Computed values

At the r2SCAN level, AlBAsSb [Pmm2] (+3% axial strain in the [001] direction) shows a volume of 21.1 Å³/atom.

At the PBEsol level, TaNbCu3Al3 [P4mm] shows a volume of 14.5 Å³/atom.

According to r2SCAN, ordered YSi0.5Ge1.5 [C2221] has a mean distance from Ge to its 3 nearest neighbours of 2.524 Å.

At the r2SCAN+D3(BJ)-ATM level, B19 MoRh [Pmma] (+1.5% shear strain between [100] and [001]) shows a density of states within about 0.2 eV of the Fermi level of 0.739 states/eV per atom, a mean Fermi velocity of 5.250 10⁵ m/s, an energy relative to the unstrained cell of 1.042 meV/atom and a shear stress of 1.554 GPa.

At the LDA level, TlMgGaI2Br4 [C2] shows a volume of 30.8 Å³/atom.

At the PBEsol level, BaSrWMoO8 [I-4] shows a mean electronic relative permittivity of 3.643, a long-wavelength refractive index (mean over directions) of 1.909 and a birefringence (extraordinary less ordinary index) of 0.002.

According to vdW-DF3-opt2, PtZrSe3Te [P3m1] has a formation energy of -0.75 eV/atom.

According to LDA, alpha-PbO2 [Pbcn] (+1% axial strain in the [100] direction) has a volume of 13.3 Å³/atom. Experimentally, unstrained PbO2 (Pbcn) has a volume of 13.49 Å³/atom (diffraction).

At the TM level, η-Mn3N2 (+3% (001) biaxial strain, out-of-plane dimension fixed) shows a calculated band gap of 0.00 eV.

According to PBEsol, NbPt6Sn [P4/mmm] has a volume of 15.8 Å³/atom.

According to r2SCAN+rVV10, ZrMoSeTe3 [P3m1] has a volume of 27.0 Å³/atom.

At the PBEsol level, In6AsP2Sb3 [C2/m] shows a lowest optical phonon at the zone centre (negative if imaginary) of 42.01 cm⁻¹.

At the PBEsol level, ZrIrCoAl [F-43m] (under biaxial strain of +2.4% in the (001) plane) shows a volume of 15.0 Å³/atom.

At the PET-OMat-S+D3(BJ) (machine-learned potential) level, HfS2 [R-3m] shows a mean lattice thermal conductivity at 300 K of 10.69 W/(m K), a lattice thermal conductivity across the c axis at 300 K of 14.57 W/(m K), a lattice thermal conductivity along the c axis at 300 K of 2.931 W/(m K) and a mean lattice thermal conductivity at 300 K with a single isotope of each element of 10.75 W/(m K).

At the PET-OMat-S (machine-learned potential) level, ordered Ga0.25In0.75P0.25As0.75 [Cm] shows a formation energy of -0.24 eV/atom.

According to PBEsol, BaSrTa2N2S4 [I4mm] has a density of states within about 0.2 eV of the Fermi level of 0.223 states/eV per atom.